DFT results

- orthorhombic GeS (Pnma), (100) surface: r2SCAN+rVV10 depth of the conduction band minimum below the vacuum level in semilocal DFT 3.67 eV, ionisation potential from a semi-local functional 4.96 eV [measured: GeS (Pnma): electron affinity = 4.11 eV (photoemission ionisation energy minus band gap); GeS (orthorhombic layered, Pnma): ionisation energy = 5.74 eV (XPS)]